Zr2InC [Cm]
functional: r²SCAN
average volume per atom: 18.4 Å^3/atom

Rh3Sn [I4/mmm], biaxial ε_∥ = -3%, (100) plane
functional: HISS
average volume per atom: 14.3 Å^3/atom

GaBNAs [Amm2]
functional: AK13
electron band mass: 0.61 m_e

NbNi2Ga [Fm-3m], lattice parameters set to VNi2Ga values
functional: r2SCAN+SOC
total magnetic moment per atom: 0.00 μB/atom

CaScTaAu2 [I-4m2], lattice parameters set to CaScTaIr2 values
functional: HISS
calculated energy band gap: 0.00 eV

SrSF [C2/m]
functional: GGA-PBEsol
electron band mass: 2.12 m_e

SrMgAl3 [I-4m2]
functional: SevenNet-0 (machine-learned potential)
elastic constant C44: 18.33 GPa
polycrystalline Poisson's ratio ν (Hill average): 0.339
v_L (polycrystal): 4.809 km/s
polycrystalline transverse sound velocity: 2.373 km/s
Debye temperature Θ_D from the average sound velocity: 275.8 K

V2CSn [R-3m]
functional: r2SCAN+SOC
enthalpy of formation: -0.39 eV atom⁻¹

Rb2ZnBr4 (rubidium zinc bromide) [I4/mmm]
functional: LDA
average volume per atom: 30.4 Å^3/atom
measured: Rb2ZnBr4 (Pna21): volume = 35.64 Å³/atom (diffraction)

VNb3CN3 [P3m1]
functional: SevenNet-l3i5 (machine-learned potential)
enthalpy of formation: -0.79 eV atom⁻¹

W3MoSe8 [P-6m2]
functional: PBE0
calculated energy band gap: 2.10 eV

TaW2MoP4 [P-6m2]
functional: GGA-PBEsol
remark: without LO-TO splitting
ω_max(Γ): 448 cm^-1

InAl3P2Sb2 [R3m]
functional: PET-OMAD-S (machine-learned potential)
average volume per atom: 25.8 Å^3/atom

BaCaHf2O6 [Imm2]
functional: MS0
average volume per atom: 13.6 Å^3/atom

Sb2SSe2 [C2/m]
functional: rVV10
D_calc: 5.123 g/cc
mean distance to the closest neighbouring atom: 2.688 angstrom
a-axis lattice constant: 14.02 angstrom
lattice parameter b: 4.051 angstrom
c lattice constant: 10.04 angstrom
conventional unit cell angle β: 99.47 deg

TiNbAl4 [F-43m]
functional: HSE
DOS near E_F (about ±0.2 eV): 0.338 states/eV per atom